Simulation summary

When BiAuP2S6 (space group R3) is calculated with r2SCAN, the computed least direct gap is 2.43 eV. When MgNb2O6 (space group R3) is calculated with r2SCAN, the formation energy is -2.93 eV/atom. In the lab, MgNb2O6 (Pbcn) shows a formation enthalpy of -2576 kJ/mol, or -2.966 eV/atom (powder, DSC heat of reaction of MgO with Nb2O5). We ran r2SCAN on Mg2VO3 (space group P-3m1) and found that its largest atomic moment is 2.09 μB, its magnetisation is 0.00 T and its lead of parallel spins over the best other order is -357 meV per magnetic atom. When Ge2VO6 (space group P4_2/mnm) is calculated with r2SCAN+U, the largest atomic moment is 0.82 μB, the magnetisation is 0.00 T and the lead of parallel spins over the best other order is -8 meV per magnetic atom. We ran r2SCAN+rVV10 on PbSn2TeSe2 (space group Pnma) and found that its shear modulus is 16 GPa and its Young's modulus is 40 GPa. When Sm4TaN5 (space group C2/m) is calculated with r2SCAN (remark: 4f moments left out), the magnetic moment is 0.00 μB/atom. We ran r2SCAN+U on Cu3O4 (space group P4/m) and found that its largest atomic moment is 0.57 μB, its magnetisation is 0.00 T and its lead of parallel spins over the best other order is -18 meV per magnetic atom. We ran r2SCAN on Mo2GeAs (space group P-6m2) and found that its formation energy is -0.18 eV/atom. When Bi2MoO6 (space group Pca21) is calculated with a switching path (energies and Berry phases in r2SCAN), the ideal switching field is 12.5 MV/cm. When the (010) Cu2CdGeSeS3 surface (space group Cm) is calculated with r2SCAN, the surface energy is 0.60 J/m2. We ran an optimally tuned hybrid (PBE-based, with a spin-orbit correction) on LuCuZn2Te4 (space group R3m) and found that its computed excess of the least direct gap over the band gap, by the optimally tuned hybrid is 0.86 eV. When CaZr2O5 (space group P2_1/c) is calculated with HSE06, the volume is 11.2 Å³/atom. We ran r2SCAN on Pb3MgS4 (space group P4/mmm) and found that its bulk modulus is 57 GPa. We ran perturbation theory (r2SCAN) on GeSbSe (space group Pnna) (temperature: 600, bands: hse06, carriers: electrons, doping: 19) and found that its electronic permittivity, as AMSET was given it is 10.3. We ran a thermal average over PBEsol's bands (fitted to HSE06's, with spin-orbit coupling) on WMoTe2Se2 (space group P-6m2) (carriers: holes) and found that its holes' conductivity mass on HSE06's bands is 1.023 mₑ. When Ca2HgAsP (space group Cmc21) is calculated with r2SCAN+rVV10, the computed band gap is 0.72 eV.